Simulation summary

formula	symmetry	system	functional	remark	result	observed
SnFe₃Ge₂	#191	-0.5% [11-20] uniaxial strain	r2SCAN	-	cell parameter along the c axis 4.049 Å; density 7.609 g/cm3; mean NN distance 2.528 Å; shortest Fe–neighbor distance in the first coordination shell 2.517 Å; longest center-to-vertex distance in the Fe coordination polyhedron 2.595 Å; strain averaged over the two transverse directions 0.104 %	-
ScHfO	#129	-	r2SCAN	doubtful: two programs disagree under PBEsol	cell parameter along the c axis 9.083 Å; mean distance between the Hf site and its first-shell neighbors 2.468 Å	-
RbMoSeO₆	#149	+2% [11-20] uniaxial strain	r2SCAN	-	cell parameter along the c axis 6.227 Å; density 4.136 g/cm3; mean NN distance 1.986 Å; shortest Se–neighbor distance in the first coordination shell 1.845 Å; longest center-to-vertex distance in the Se coordination polyhedron 1.889 Å; strain averaged over the two transverse directions -0.719 %	-
SrCa₂LaNi	#123	-2.25% equibiaxial strain in (100)	r2SCAN	-	cell parameter along the c axis 5.209 Å; density 3.435 g/cm3; mean NN distance 2.980 Å; shortest Sr–neighbor distance in the first coordination shell 3.867 Å; longest center-to-vertex distance in the Sr coordination polyhedron 4.119 Å; perpendicular strain ε_⊥ along the (100) normal 1.390 %	-
GaAlN₂	#123	+2% equibiaxial strain in (100)	r2SCAN	-	cell parameter along the c axis 4.223 Å; density 5.659 g/cm3; mean NN distance 2.082 Å; shortest N–neighbor distance in the first coordination shell 2.082 Å; longest center-to-vertex distance in the N coordination polyhedron 2.111 Å; perpendicular strain ε_⊥ along the (100) normal -0.623 %	-
AlBN₂	#115	-3% [100] uniaxial strain	r2SCAN	-	cell parameter along the c axis 8.276 Å; density 3.481 g/cm3; mean NN distance 1.693 Å; shortest B–neighbor distance in the first coordination shell 1.612 Å; longest center-to-vertex distance in the B coordination polyhedron 1.651 Å; strain averaged over the two transverse directions 0.432 %	-
Sr₂CuZn	#160	+3.6% [11-20] uniaxial strain	r2SCAN	-	cell parameter along the c axis 23.75 Å; density 3.812 g/cm3; mean NN distance 2.840 Å; shortest Zn–neighbor distance in the first coordination shell 2.495 Å; longest center-to-vertex distance in the Zn coordination polyhedron 2.562 Å; strain averaged over the two transverse directions -1.271 %	-
Ga₃NAs₂	#156	+1.2% equibiaxial strain in (10-10)	r2SCAN	-	cell parameter along the c axis 9.339 Å; density 5.416 g/cm3; mean NN distance 2.201 Å; shortest Ga–neighbor distance in the first coordination shell 1.951 Å; longest center-to-vertex distance in the Ga coordination polyhedron 2.466 Å; perpendicular strain ε_⊥ along the (10-10) normal -0.995 %	-
RbK₂LaCl₆	#146	+4.5% [0001] uniaxial strain	r2SCAN	doubtful: two programs disagree under PBEsol	cell parameter along the c axis 21.27 Å	-
Zn₅AuCu₂	#139	-	r2SCAN	doubtful: two programs disagree under PBEsol	cell parameter along the c axis 7.536 Å	-
CuBiOTe	#129	-1.5% [100] uniaxial strain	r2SCAN	-	cell parameter along the c axis 9.704 Å; density 8.889 g/cm3; mean NN distance 2.488 Å; shortest O–neighbor distance in the first coordination shell 2.336 Å; longest center-to-vertex distance in the O coordination polyhedron 2.356 Å; strain averaged over the two transverse directions 0.472 %	unstrained CuBiOTe (P4/nmm): a = 4.04, c = 9.52 Å (powder)
AgAl₄	#166	-2% [11-20] uniaxial strain	r2SCAN	-	cell parameter along the c axis 34.24 Å; density 4.455 g/cm3; mean NN distance 2.811 Å; shortest Ag–neighbor distance in the first coordination shell 2.812 Å; longest center-to-vertex distance in the Ag coordination polyhedron 2.871 Å; strain averaged over the two transverse directions 0.679 %	-
MnFeZn₄	#123	+0.8% [100] uniaxial strain	r2SCAN	-	cell parameter along the c axis 11.06 Å; density 7.544 g/cm3; mean NN distance 2.653 Å; shortest Mn–neighbor distance in the first coordination shell 2.698 Å; longest center-to-vertex distance in the Mn coordination polyhedron 2.732 Å; strain averaged over the two transverse directions -0.233 %	-
CsIF₆ (cesium hexafluoroiodate(V))	#148	+2% equibiaxial strain in (10-10)	r2SCAN	-	cell parameter along the c axis 8.370 Å; density 3.969 g/cm3; mean NN distance 2.136 Å; shortest F–neighbor distance in the first coordination shell 1.998 Å; longest center-to-vertex distance in the F coordination polyhedron 2.000 Å; perpendicular strain ε_⊥ along the (10-10) normal -0.709 %	-
MnHgCl₂	#12	+2.4% equibiaxial strain in (010)	PBEsol	doubtful	cell parameter along the c axis 9.756 Å	-
TiMoCu	#129	+0.75% equibiaxial strain in (100)	r2SCAN	-	cell parameter along the c axis 8.895 Å; density 7.859 g/cm3; mean NN distance 2.630 Å; shortest Ti–neighbor distance in the first coordination shell 2.641 Å; longest center-to-vertex distance in the Ti coordination polyhedron 2.747 Å; perpendicular strain ε_⊥ along the (100) normal -0.573 %	-
Zn₂STe	#160	+1% equibiaxial strain in (10-10)	r2SCAN	-	cell parameter along the c axis 20.18 Å; density 4.975 g/cm3; mean NN distance 2.422 Å; shortest Zn–neighbor distance in the first coordination shell 2.335 Å; longest center-to-vertex distance in the Zn coordination polyhedron 2.658 Å; perpendicular strain ε_⊥ along the (10-10) normal -0.730 %	-
Mn₃Ge	#139	+0.5% equibiaxial strain in (100)	PBEsol	not the ground state	cell parameter along the c axis 6.881 Å; density 8.531 g/cm3; mean NN distance 2.505 Å; shortest Mn–neighbor distance in the first coordination shell 2.505 Å; longest center-to-vertex distance in the Mn coordination polyhedron 2.592 Å; perpendicular strain ε_⊥ along the (100) normal -0.622 %	unstrained Mn3Ge (tetragonal D0_22 Heusler, I4/mmm): a = 3.816, c = 7.261 Å
Zn₂OS	#122	-1.2% equibiaxial strain in (100)	r2SCAN	-	cell parameter along the c axis 9.803 Å; density 4.900 g/cm3; mean NN distance 2.075 Å; shortest S–neighbor distance in the first coordination shell 2.309 Å; longest center-to-vertex distance in the S coordination polyhedron 2.313 Å; perpendicular strain ε_⊥ along the (100) normal 1.645 %	-
Sn3Pb2Si3	P3m1	-0.5% biaxial strain in the (10-10) plane	r2SCAN	-	cell parameter along the c axis 14.45 Å; density 5.855 g/cm3; mean NN distance 2.633 Å; shortest Sn–neighbor distance in the first coordination shell 2.594 Å; longest center-to-vertex distance in the Sn coordination polyhedron 2.919 Å; perpendicular strain ε_⊥ along the (10-10) normal 0.265 %	-
Ga₃N₂As	#156	+1% equibiaxial strain in (10-10)	r2SCAN	-	cell parameter along the c axis 17.33 Å; density 5.814 g/cm3; mean NN distance 2.055 Å; shortest As–neighbor distance in the first coordination shell 2.306 Å; longest center-to-vertex distance in the As coordination polyhedron 2.497 Å; perpendicular strain ε_⊥ along the (10-10) normal -0.684 %	-
CsKLiBi	#160	-	HSE06	doubtful: two programs disagree under PBEsol	cell parameter along the c axis 21.37 Å	-
ZnAlPS	R3m	+2% biaxial strain in the (10-10) plane	r2SCAN	-	cell parameter along the c axis 19.12 Å; density 3.146 g/cm3; mean NN distance 2.342 Å; shortest S–neighbor distance in the first coordination shell 2.331 Å; longest center-to-vertex distance in the S coordination polyhedron 2.408 Å; perpendicular strain ε_⊥ along the (10-10) normal -1.387 %	-
Rb₂ZnGeSe₄	#121	-1% equibiaxial strain in (100)	r2SCAN	-	cell parameter along the c axis 6.557 Å; density 4.621 g/cm3; mean NN distance 2.621 Å; shortest Zn–neighbor distance in the first coordination shell 2.504 Å; longest center-to-vertex distance in the Zn coordination polyhedron 2.504 Å; perpendicular strain ε_⊥ along the (100) normal 0.562 %	-